According to SevenNet-0 (machine-learned potential), Mg3La2LuN3O3 (C2/m, monoclinic) has a volume of 14.3 Å³/atom.
At the mBJ level, CsZnAs3O6 (R3, rhombohedral) shows a mean electron effective mass of 0.96 m_e.
At the PBEsol level, InAsO4 (P21/c, monoclinic) shows an elastic Debye temperature of 574.8 K.
At the PBEsol level, Cs2ThBr6 (Fm-3m, cubic) shows a mean electronic relative permittivity of 3.275, a long-wavelength refractive index (mean over directions) of 1.810 and a birefringence (extraordinary less ordinary index) of 0.000.
According to r2SCAN+rVV10, ZrSnPt2Se8 (P1) (+2% biaxial strain in the (001) plane) has an energy relative to the unstrained cell of 4.908 meV/atom and a mean in-plane stress, positive in tension of 1.642 GPa.
According to HSE06, Ge5Si10C (P3m1, trigonal) has a density of states within about 0.4 eV of the Fermi level of 0.026 states/eV per atom.
As measured, unstrained WB (I41/amd) has a band gap of 0 eV (a metal, no gap). According to MS1, α-WB (I41/amd) (-0.5% biaxial strain in the (110) plane) has a calculated band gap of 0.00 eV.
According to PET-OMat-S (machine-learned potential), UIrSn2 (Immm) (remark: without LO-TO splitting) has a highest zone-center phonon frequency of 226 cm-1.
According to r2SCAN, Ta3Ru4Ti (I4/mmm, tetragonal) has a bulk modulus of 260 GPa.
According to PBEsol, KLaTi2O6 (Amm2) (started as Cm) has an energy relative to the Amm2 structure of 0.00 meV/atom.
When Mn3Ge (P63/mmc) is measured, the ordered moment is 2.5 μB (for Mn, roughly, at 100 K, by neutron diffraction, on a powder). At the EV93 level, Mn3Ge (P63/mmc, hexagonal) (+0.8% uniaxial strain along [1-100]) shows a density of states within about 0.2 eV of the Fermi level of 0.837 states/eV per atom, a spin polarisation near the Fermi level of 13.87 % and a largest spin moment on one atom of 1.636 μB.
According to vdW-DF3-opt1, GeSb4S7 (P-3m1, trigonal) has a volume of 23.2 Å³/atom.
At the SevenNet-l3i5 (machine-learned potential) level, BaLaCuS2Se (Cmcm, orthorhombic) shows a lowest optical phonon at the zone centre (negative if imaginary) of 27.27 cm⁻¹.
At the MACE-MPA-0 (machine-learned potential) level, BiSb3S3Te3 (Imm2, orthorhombic) (remark: doubtful: it relaxed to a cell whose proportions differ from the given one's by over 8%) shows a lowest optical phonon at the zone centre (negative if imaginary) of -90.74 cm⁻¹.
Measurements on Fe0.75Pt0.25 (Pm-3m) find a saturation moment per atom of 2.15 μB. According to BEEF-vdW, L12 Fe3Pt (Pm-3m, cubic) (spins parallel) has a net magnetic moment of 2.15 μB/atom.
According to LDA, ordered CdCuP0.5As0.5 (P-6m2, hexagonal) has a formation energy of 0.09 eV/atom.